DFT results

r2SCAN gives monoclinic Mg<sub>3</sub>Zn<sub>3</sub>SSe<sub>5</sub> (space group Cm) (+0.75% (001) biaxial strain) a CBM effective mass of 0.17 mₑ.

GW (G0W0 from LDA) gives wurtzite Si<sub>0.5</sub>Ge<sub>0.5</sub> a calculated bandgap energy of 0.8 eV. Experiment gives Si0.5Ge0.5 (alloy, amorphous) an optical gap of 1.43 eV (film, hydrogenated a-Si,Ge:H, about 50 at.% Ge, magnetron sputtered, Tauc plot).

MACE-MPA-0 (machine-learned potential) gives rhombohedral CdSnO<sub>3</sub> (space group R32) (+3% (0001) biaxial strain) (remark: without LO-TO splitting) an ω<sub>max</sub>(Γ) of 576 cm^-1.

PBEsol gives monoclinic SrEuMg<sub>4</sub>Sb<sub>4</sub> (space group P2/m) a wavenumber of the lowest-lying optical phonon at the Brillouin zone centre (negative if imaginary) of 64.41 cm^-1.

PBE gives Cd4HgSe5 (space group I-4) a formation enthalpy of -0.6 eV atom⁻¹.

r2SCAN predicts that AlB2-type NbB<sub>2</sub> (space group P6/mmm) has an elastic modulus C<sub>13</sub> of 190.7 GPa, an elastic modulus C<sub>33</sub> of 448.8 GPa, an elastic modulus C<sub>44</sub> of 224.6 GPa, a polycrystalline Poisson's ratio ν (Hill average) of 0.213, a polycrystalline longitudinal sound velocity of 9.178 km/s and a transverse wave speed c<sub>T</sub> in a polycrystalline solid of 5.544 km/s.

PBEsol predicts that trigonal ordered Ge<sub>0.5</sub>Si<sub>0.5</sub>C (space group P3m1) (remark: without LO-TO splitting) has an ω<sub>max</sub>(Γ) of 851 cm^-1.

PET-OMAD-S (machine-learned potential) gives rhombohedral Sb (space group R-3m) (+2% uniaxial strain along [11-20]) an energy relative to the unstrained structure of 2.342 meV atom⁻¹ and an axial stress under uniaxial loading (tensile positive) of 1.243 GPa.

PW91 gives CuTaS3 (space group Amm2) (remark: doubtful: it includes the strain energy of another functional's geometry) a formation enthalpy of -0.4 eV atom⁻¹.

PBEsol predicts that monoclinic ordered Ga<sub>0.5</sub>Al<sub>0.5</sub>P (space group P2/m) has a wavenumber of the lowest-lying optical phonon at the Brillouin zone centre (negative if imaginary) of 71.99 cm^-1.

r²SCAN+D3(BJ) predicts that AlBN2 (space group Pmm2) (at 2 GPa) has a unit-cell parameter a of 2.741 Å, a cell length b of 6.484 Å, a lattice constant c of 9.917 Å, a mass density of 2.480 g/cc, an avg. NN distance r<sub>NN</sub> of 1.539 Å and a min. N–1NN distance of 1.413 Å.

TPSS predicts that rhombohedral PbSi<sub>4</sub>C<sub>3</sub>Ge<sub>2</sub> (space group R3m) has a calculated bandgap energy of 0.0 eV.

r2SCAN gives NaCl a mass density of 2.234 g/cc, a unit-cell parameter a of 5.580 Å and an average of the 6 shortest interatomic distances from the Na site of 2.790 Å. Experimentally, it has a density of 2.2 g/cm³ (rocksalt, 298 K) and a = 5.604 Å (293 K, diffraction).

LDA predicts that Ru3Pt2 (space group P-3m1) has a calculated bandgap energy of 0.0 eV.

TPSS predicts that monoclinic Fe<sub>3</sub>CoB<sub>4</sub> (space group Pm) (+3% [010] uniaxial strain) has a density of electronic states g(E) within roughly 0.2 eV on either side of the Fermi level of 0.625 states/eV per atom, an electron spin polarization in an energy window around E<sub>F</sub> of -60.21 % and a largest local magnetic moment (spin contribution) of 1.427 Bohr magnetons.

PBE+D3(BJ) gives tetragonal InAs (space group P4/nmm) a mean atomic volume of 23 Å3/atom. As measured, InAs (F-43m) has a volume of 27.79 Å³/atom (diffraction).

PET-OMAD-S (machine-learned potential) gives triclinic InGa<sub>3</sub>Al<sub>2</sub>P<sub>2</sub>As<sub>4</sub> (space group P1) (P1-ordered, unlike-pair fraction 43%) an energy per atom referenced to the P1-ordered phase with 50% unlike pairs of 3.956 meV atom⁻¹.

MEAM (force field) predicts that rhombohedral PdNi (space group R-3m) (+2% (0001) biaxial strain) has a mean atomic volume of 13 Å3/atom.

MACE-MPA-0 (machine-learned potential) predicts that cubic CuAl<sub>3</sub> (space group Pm-3m) (remark: without LO-TO splitting) has an ω<sub>max</sub>(Γ) of 307 cm^-1.

PET-OMat-S (machine-learned potential) gives orthorhombic Pb<sub>2</sub>SnTiO<sub>6</sub> (space group Pmm2) (+2.25% shear, axes [100] and [010]) an energy relative to the unstrained structure of 1.821 meV atom⁻¹ and a shear stress τ of 1.728 GPa.

GLLB-SC predicts that trigonal ordered Mg<sub>2</sub>Ge<sub>0.5</sub>Si<sub>0.5</sub>O<sub>4</sub> (space group P3m1) (uniaxial [0001] strain of +1.6%, laterally clamped) (remark: doubtful: the differences between the cells may be largely numerical noise or rounding) has a CBM effective mass of 0.51 mₑ.

PET-MAD-S 1.6 (machine-learned potential) predicts that In2GaSb3 (space group Imm2) has a Debye temperature from elastic constants of 211.7 K.

r2SCAN predicts that monoclinic Co<sub>3</sub>In<sub>2</sub>Bi<sub>2</sub> (space group C2/m) has a mass density of 9.956 g/cc, an avg. NN distance r<sub>NN</sub> of 2.543 Å, a unit-cell parameter a of 12.82 Å, a cell length b of 4.071 Å, a lattice constant c of 5.489 Å and an angle β between the conventional lattice vectors a and c of 106.2 degrees.

PBE predicts that tetragonal LiCuIn<sub>2</sub>Se<sub>4</sub> (space group I-4) has a formation enthalpy of -0.7 eV atom⁻¹.